Simulation summary

Calculations on ordered Ga₀.₂₅Al₀.₇₅As (space group Amm2) (uniaxial strain ∥ [100]: -3%) with CHGNet 0.3.0 (machine-learned potential) yield an average volume per atom of 23 Å^3/atom.
Calculations on NbWTe4 (space group P-6m2) with PBE yield a DOS within ~0.2 eV of E_F of 0.563 states/eV per atom.
Calculations on ordered Hf₀.₅Zr₀.₅O₂ (space group P4̄m2) (under biaxial strain of +0.8% in the (001) plane) with r2SCAN yield a strain energy of 2.473 meV per atom and an average in-plane stress (tensile positive) of 4.666 GPa.
In the lab, MgO (magnesia, Fm-3m) shows a band gap of 7.8 eV. Calculations on wurtzite MgO with r2SCAN yield a calculated energy gap of 4.2 eV.
Calculations on ordered Hf₀.₅Zr₀.₅N (space group P6̄m2) (uniaxial strain ∥ [0001]: -2%) with r2SCAN yield a lattice parameter along the a axis of 3.171 Å, a cell length c of 21.38 Å, a ρ of 10.62 g/cm^3, a ⟨d_NN⟩ of 2.260 Å, a minimum first-shell distance around N of 2.248 Å and a distance from N to its farthest first-shell neighbor of 2.284 Å.
Calculations on Zn₂AsBr (space group R3m) (under +0.75% shear between [0001] and [11̄00]) with PET-OMat-S (machine-learned potential) (remark: doubtful: it relaxed to a cell whose proportions differ from the given one's by over 8%) yield a strain energy of 0.732 meV per atom and a shearing stress of -0.005 GPa.
With PBEsol, we obtain for a sheet of TaNbS2Te2 a DOS within ~0.2 eV of E_F of 0.839 states/eV per atom.
In experiments on unstrained Ag3AsS3 (R3c), the volume is 21.03 Å³/atom (300 K, diffraction). With PBEsol, we obtain for proustite Ag₃AsS₃ (uniaxial strain ∥ [0001]: +1.5%) an average volume per atom of 21 Å^3/atom.